Computed values

According to r2SCAN, InGaPSb (Pmm2) (+2% biaxial strain in the (100) plane) has a lowest zone-centre optic mode frequency (negative when imaginary) of 67.20 cm⁻¹, a lattice thermal conductivity (κxx + κyy + κzz)/3 at 300 K of 17.73 W m-1 K-1 and an average κL at 300 K (isotopically pure) of 18.00 W m-1 K-1.
According to PBEsol, MgCdZn2Se4 (Amm2) has an electron effective mass of 0.10 m0.
At the r2SCAN+D3(BJ)-ATM level, tetragonal Cd2S4Si (I-42m) shows a calculated lowest direct band-gap energy E_dir of 3.122 eV.
In experiments on unstrained MgWO4 (wolframite, monoclinic, P2/c), the band gap is 4.06 eV. According to rVV10, wolframite-type magnesium tungstate (P2/c) (+1% biaxial strain in the (001) plane) has a calculated E_gap of 3.42 eV.
At the PBEsol level, tetragonal AlPd2Y (P4/mmm) shows a mean atomic volume of 17.1 Å³/atom.
According to LDA, tetragonal Cu2MoNi (P4mm) has an average Fermi velocity of 3.780 10⁵ m/s.
At the r2SCAN level, rhombohedral CaF6Ge (R-3) shows an elastic stiffness c33 of 51.07 GPa, an elastic stiffness c44 of 34.79 GPa, a Poisson's ratio (Voigt–Reuss–Hill average) of -0.001, a longitudinal acoustic velocity (polycrystalline average) of 3.295 km/s, a shear sound speed (polycrystalline) of 2.331 km/s and a Debye temperature from elastic wave velocities of 309.8 K.
At the r2SCAN level, cubic Laves phase Co2Nb (+3% uniaxial strain along [111], other dimensions held) shows a lowest zone-centre optic mode frequency (negative when imaginary) of -81.65 cm⁻¹.
When unstrained TaSe2 (1T, P-3m1) is measured, the density is 8.569 g/cm³. When unstrained TaSe2 (P-3m1) is measured, a = 3.475, c = 6.278 Å (powder XRD). According to r2SCAN+D3(BJ), 1T-TaSe2 (P-3m1) (+0.8% uniaxial strain along [11-20]) has a lattice parameter along the a axis of 3.485 Å, a lattice parameter c of 6.269 Å, a mass density of 8.495 g cm⁻³, a mean nearest-neighbour (NN) spacing of 2.589 Å, a shortest Ta–neighbor distance in the first coordination shell of 2.589 Å and a longest center-to-vertex distance in the Ta coordination polyhedron of 2.594 Å.
At the optB86b-vdW level, ZrVSn (I4/mmm) shows an E_form of -0.30 eV/atom.
According to r2SCAN+rVV10, trigonal S2Se3TeTi3 (P3m1) (+3.6% shear strain between [11-20] and [1-100]) (remark: without LO-TO splitting) has a highest Γ-point phonon frequency of 357 cm⁻¹.
According to GW (G0W0@HSE06), monoclinic BiNa2SbSe4 (P2/m) has a calculated E_gap of 1.56 eV.